{"formula": "RuAlO4", "sg": "P21/c", "xc": "MACE-MPA-0 (machine-learned potential)", "min. optical phonon freq. at Γ (imag. as negative) [cm-1]": 134.1}
{"formula": "In₂NiPd₆", "sg": "C2/m, monoclinic", "xc": "PET-OMat-S (machine-learned potential)", "V/N [Å³ per atom]": 15.9}
{"formula": "PbCa₂Ba", "sg": "Cmcm, orthorhombic", "xc": "AM05", "N(E) within ~0.2 eV of E_F [states/eV per atom]": 0.548, "polycrystalline shear modulus in the Voigt-Reuss-Hill approximation [GPa]": 12.93, "Young's modulus (Voigt–Reuss–Hill average) [GPa]": 32.72, "VRH Poisson's ratio": 0.265, "v_L (polycrystal) [km/s]": 3.003, "polycrystalline shear wave velocity [km/s]": 1.699}
{"formula": "Ta2Ir5RuAl4", "sg": "I4/mmm", "xc": "HISS", "V/N [Å³ per atom]": 13.9}
{"formula": "TiCdSi₂O₇", "sg": "C2, monoclinic", "xc": "M08-SO", "calculated minimum direct energy gap [eV]": 8.166, "median energy of optical excitations [eV]": 14.91}
{"formula": "Zr₂SiC", "sg": "P6₃/mmc, hexagonal", "case": "on the lattice of Nb2SiC", "xc": "DFT (r2SCAN)", "N(E) within ~0.2 eV of E_F [states/eV per atom]": 0.372}
{"formula": "tetragonal TiCaO₃", "sg": "I4/mcm, tetragonal", "xc": "AM05", "calculated minimum direct energy gap [eV]": 2.275, "measured": "TiCaO3 (orthorhombic perovskite, Pnma): smallest direct gap 3.5 eV (Gamma-Gamma, approximate)"}
{"formula": "Bi₂Pb₅OSe", "sg": "P4/mmm, tetragonal", "xc": "SG4", "V/N [Å³ per atom]": 28.9}
{"formula": "TiRuFeAl", "sg": "F-43m", "xc": "PBEsol+DMFT", "maximum dynamically screened moment of a d shell in the paramagnetic state [μB]": 0.625, "maximum short-time (τ = 0) d-shell moment [μB]": 1.810, "quasiparticle mass renormalization": 1.499}
{"formula": "Fe₂WNb₃", "sg": "P4/mmm, tetragonal", "case": "spins alternating (100) planes", "xc": "DFT (r2SCAN)", "magnetic moment [Bohr magnetons per atom]": 0.00}
{"formula": "RhCu7", "sg": "Fm-3m", "case": "+1% biaxial strain in the (001) plane", "xc": "DFT (r2SCAN)", "V/N [Å³ per atom]": 11.9}
{"formula": "CuCo₅", "sg": "P2/m, monoclinic", "case": "+3% biaxial strain in the (010) plane, other dimensions held", "xc": "TPSS", "N(E) within ~0.2 eV of E_F [states/eV per atom]": 1.007, "spin polarization near the Fermi level [%]": -69.55, "largest local spin magnetic moment μ_spin [μB]": 1.723}
{"formula": "Zr₂TiHfO₂", "sg": "P1, triclinic", "case": "at 1.5 GPa", "xc": "hybrid DFT (HSE06)", "V/N [Å³ per atom]": 14.7}
{"formula": "ZnCu₄Ge", "sg": "P1̄, triclinic", "xc": "PET-OMat-S (machine-learned potential)", "min. optical phonon freq. at Γ (imag. as negative) [cm-1]": 83.85}
{"formula": "B₅P₂AsSb₂", "sg": "P1, triclinic", "case": "P1 order with 56% unlike pairs", "xc": "DFT (PBEsol)", "formation energy per atom [eV atom⁻¹]": 0.02}
{"formula": "Hg₂CdMgSe₄", "sg": "P3m1, trigonal", "xc": "hybrid DFT (HSE06)", "calculated minimum direct energy gap [eV]": 0.573}
{"formula": "Al₄CO₄", "sg": "Cmc2₁, orthorhombic", "case": "+1% uniaxial strain along [100]", "xc": "r²SCANh", "calculated minimum direct energy gap [eV]": 5.139, "median energy of optical excitations [eV]": 10.53}
{"formula": "NiScNS", "sg": "P4/mmm, tetragonal", "xc": "DFT (r2SCAN)", "V/N [Å³ per atom]": 12.9}
{"formula": "GaBN₂", "sg": "P4̄m2, tetragonal", "xc": "DFT (r2SCAN)", "CBM effective mass [m0]": 0.46}
{"formula": "Cs3AsO4", "sg": "Imm2", "xc": "DFT (r2SCAN)", "formation energy per atom [eV atom⁻¹]": -1.85, "measured": "Cs3AsO4 (phase not stated): formation enthalpy -1668.5 kJ/mol (298.15 K)"}
{"formula": "Rh₅Hf", "sg": "Cmmm, orthorhombic", "xc": "MACE-MPA-0 (machine-learned potential)", "remark": "without LO-TO splitting", "highest phonon wavenumber at q = 0 (without LO–TO splitting) [cm-1]": 187}
{"formula": "Ni₂CoWMoSi₄", "sg": "C2, monoclinic", "xc": "DFT (r2SCAN)", "shortest Co–neighbor distance in the first coordination shell [Å]": 2.282, "maximum first-shell Co–neighbour separation r_max [Å]": 2.540}
{"formula": "InCsSe", "sg": "P4/nmm, tetragonal", "xc": "DFT (LDA)", "CBM effective mass [m0]": 0.39}
{"formula": "CuRh₈", "sg": "I4/mmm, tetragonal", "case": "at 8 GPa", "xc": "DFT (LDA)", "N(E) within ~0.2 eV of E_F [states/eV per atom]": 1.623}
{"formula": "CoPt₂TiGe₂", "sg": "P6̄m2, hexagonal", "xc": "DFT (LDA)", "V/N [Å³ per atom]": 13.8}
{"formula": "GeC", "sg": "Imm2, orthorhombic", "case": "on the lattice of SiC", "xc": "r²SCAN+rVV10", "N(E) within ~0.2 eV of E_F [states/eV per atom]": 0.159}
{"formula": "Cu₂TiIn₃O₆", "sg": "C2/m, monoclinic", "xc": "hybrid DFT (HSE06)", "N(E) within ~0.4 eV of E_F [states/eV per atom]": 0.095}
{"formula": "Sn₃AgNi₃", "sg": "Cm, monoclinic", "case": "on the lattice of Ni3CuSn3", "xc": "hybrid DFT (HSE06)", "N(E) within ~0.2 eV of E_F [states/eV per atom]": 0.362}
{"formula": "La4As2SbBi", "sg": "P2/m", "case": "+2.4% uniaxial strain along [100], other dimensions held", "xc": "DFT (PBEsol)", "N(E) within ~0.2 eV of E_F [states/eV per atom]": 0.153, "total energy per atom referenced to zero strain [meV/atom]": 5.486, "uniaxial normal stress (compression negative) [GPa]": 2.346}
{"formula": "moganite (SiO₂)", "case": "+1.6% biaxial strain in the (010) plane, other dimensions held", "xc": "DFT (r2SCAN)", "remark": "doubtful", "directional harmonic mean hole mass ⟨1/m_h*⟩⁻¹ [m0]": 3.514}
{"formula": "PtZrSi", "sg": "Pnma, orthorhombic", "case": "+2.4% uniaxial strain along [100]", "xc": "DFT (PBEsol)", "V/N [Å³ per atom]": 16.2, "measured": "unstrained PtZrSi (Pnma): volume 16.17 Å³/atom (295 K, diffraction)"}
{"formula": "Cu2CdSiSe4", "sg": "Ama2", "case": "on the lattice of Cu2CdSiS4", "xc": "DFT (PBEsol)", "calculated VBM–CBM gap [eV]": 0.00}